r2SCAN gives Y₂TaNbO₈ (C2) (-3% uniaxial strain along [010]) a longest center-to-vertex distance in the Ta coordination polyhedron of 1.940 Å and an average transverse strain of 0.630 %.
LDA gives W₃VS₈ (Pmm2) (-1.6% uniaxial strain along [100]) a D(E) averaged from about 0.4 eV below to about 0.4 eV above E_F of 0.236 states/eV per atom.
r2SCAN+D3(BJ)-ATM gives ZrSn3S8 (R-3m) (+0.8% uniaxial strain along [0001]) a ΔE vs. the undeformed cell of 0.383 meV per atom and a uniaxial tensile stress (negative in compression) of 0.654 GPa.
Experiment gives KCl (Fm-3m) a band gap of 8.4 eV (direct). GW (G₀W₀@PBE) gives rock-salt KCl a computed energy gap of 8.18 eV.
HSEsol predicts that Sn₂ZrHfO₆ (P4/mmm) has a computed energy gap of 2.62 eV.
PW91 predicts that PbSn (Pm-3m) has a D(E) averaged from about 0.2 eV below to about 0.2 eV above E_F of 0.623 states/eV per atom.
PBEsol gives GaAl₇As₄Sb₄ (Cm) (+3% biaxial strain in the (100) plane) (remark: doubtful: the gap is so narrow that the bands may be inverted) an electron effective mass m* of 0.08 m₀.
PBE gives In₃Ga₂P₄As (R3m) (-1.5% uniaxial strain along [0001]) an electron effective mass m* of 0.05 m₀.
PBE predicts that Eu₃CeO₄ (Amm2) (at 15 GPa) has a lattice parameter a of 3.698 Å, a unit cell dimension b of 7.379 Å, a unit-cell edge length c of 10.43 Å, a density ρ of 7.698 g/cc, a mean nearest-neighbour distance of 2.235 Å and a ⟨d⟩ from the Eu site to its 4 NNs of 2.273 Å.
r2SCAN gives VTaO₄ (Cmmm) a D(E) averaged from about 0.2 eV below to about 0.2 eV above E_F of 0.347 states/eV per atom, a spin polarisation in the vicinity of the Fermi level of 96.66 % and a highest spin moment of any atom of 1.478 Bohr magnetons.
PBEsol predicts that a 2D sheet of ordered ZrS₁.₂₅Se₀.₇₅ (+3.2% biaxial strain in its plane) has an electron affinity of 5.18 eV.
PBE+U predicts that Ni2WMoO8 (C2/m) has a volume per atom of 12.8 Å^3/atom.
HSE06 gives Mg₃CdZn₄O₈ (Pm) (+4.5% shear strain between [001] and [010]) a computed minimum direct band gap of 2.800 eV.
PBE predicts that theta-TaN (P-6m2) (+3% biaxial strain in the (0001) plane) (remark: without LO-TO splitting) has a top zone-centre optical mode of 490 1/cm.
PBEsol gives Cu3Au-type HfRh₃ (-2.4% biaxial strain in the (001) plane) a D(E) averaged from about 0.2 eV below to about 0.2 eV above E_F of 0.883 states/eV per atom, an average v_F of 4.385 10⁵ m/s, a ΔE vs. the undeformed cell of 20.69 meV per atom and a half-trace of the in-plane stress tensor (compression negative) of -9.616 GPa.
GW (G₀W₀@PBE) predicts that La₂S₂Te (I4/mmm) (at 6 GPa) has a computed energy gap of 1.40 eV.
As measured, GaN (wurtzite, P63mc) at ambient pressure has a band gap of 3.51 eV (2 K). GW (G₀W₀@PBE) gives wurtzite GaN (at 6 GPa) a computed energy gap of 3.11 eV.
PBEsol gives SnPN₃ (Amm2) a computed minimum direct band gap of 1.470 eV.
PBE+U gives BaCrFeO₄ (Cm) an E_form of -2.24 eV/atom.
PBE predicts that ordered Al₀.₅Ga₀.₅P (F-43m) has a volume per atom of 20.9 Å^3/atom.
TPSS gives cubic perovskite TlMnF₃ (remark: doubtful) an orientationally averaged effective hole mass (harmonic average) of 3.192 m₀.
Measurements on RbGeBr3 (perovskite) find a band gap of 2.74 eV. PBE+D3(BJ) predicts that cubic perovskite RbGeBr₃ has a computed energy gap of 0.42 eV.
PBEsol predicts that NaCrSe₂ (R-3m) (+0.75% uniaxial strain along [1-100]) (remark: doubtful) has an electron effective mass m* of 0.36 m₀.
r2SCAN predicts that TaTi₂N₃ (R32) has a density ρ of 8.715 g/cc, a mean nearest-neighbour distance of 2.168 Å, a lattice parameter a of 5.046 Å, a unit-cell edge length c of 8.263 Å and a ⟨d⟩ from the Ti site to its 6 NNs of 2.176 Å.